At the DFT-r2SCAN level, Ac(CN₂)Cl (space group P2₁/m, No. 11) shows a splitting of the top two valence bands of 0.01 eV. At the DFT-r2SCAN level, CsAgP2O6 (space group P21/c) shows an elastic stiffness constant C46 of 3.4 GPa. According to r2SCAN+rVV10, elemental selenium (Se) (space group Cc, No. 9) has a cell volume per atom of 29 A^3/atom. Measurements on Se (P21/c) find a volume of 29.81 Å³/atom (299 K, diffraction). At the DFT-r2SCAN level, Fe₂Ni₉Ir (space group P4/mmm, No. 123) shows a cell volume per atom of 11 A^3/atom. According to DFT-r2SCAN, Na₂Ta₄O₁₁ (space group R-3c, No. 167) has a splitting of the top two valence bands of 0.00 eV. According to DFT-r2SCAN, Sc₄ZrCo (space group P4/mmm, No. 123) has a small-sphere absorption in water over the 400–700 nm range of 19 μm²/μm³ and a small-sphere absorption in water over the 700–1350 nm range of 6.2 μm²/μm³. At the DFT-r2SCAN level, Zr₂RhPt (space group Amm2, No. 38) shows a bare Drude plasma energy of 4.27 eV, a lowest principal unscreened plasma frequency of 3.76 eV, a lowest plasmon frequency of 12.55 eV, a solar absorptance α_s (opaque) of 42 %, a fraction of daylight transmitted by a 10-nm-thick film of 22 % and a width of the hyperbolic region of 0.00 eV. At the DFT-r2SCAN level, Cu₂MgO₄ (space group Pbcm, No. 57) shows a shortest Cu–O bond length of 1.82 Å and a shortest Mg–O bond length of 2.10 Å. At the DFT-r2SCAN level, VRhAu (space group Cmcm, No. 63) shows an average interband contribution to Im(ε) in the 800–2500 nm range of 38. According to DFT-r2SCAN, SrPd9Ga3 (space group C2/m) has an occupation n_4d per Pd atom of 9.4, a DOS-weighted average of E − E_F over occupied Pd 4d states of -2.69 eV, an occupation n_4s per Ga atom of 1.1, a DOS-weighted average of E − E_F over occupied Ga 4s states of -7.03 eV, an occupation n_4p per Ga atom of 2.1 and a DOS-weighted average of E − E_F over occupied Ga 4p states of -3.74 eV. At the r2SCAN shifted to the HSE06 gap level, Rb₃In(OH)₆ (space group R-3c, No. 167) shows a refractive index n (λ → ∞) of 1.57, an ion-clamped dielectric constant of 2.46, an optical constant n at 589 nm of 1.59, a zero-frequency electronic birefringence Δn(0) of 0.014, a refractive-index anisotropy at 589 nm of 0.011 and an Abbe number of 50. According to r2SCAN+U, CsNpCl₆ (space group R-3m, No. 166) has a mean net atomic charge of Cs from Bader analysis of 0.91 e, a mean net atomic charge of Np from Bader analysis of 2.41 e and a mean net atomic charge of Cl from Bader analysis of -0.55 e.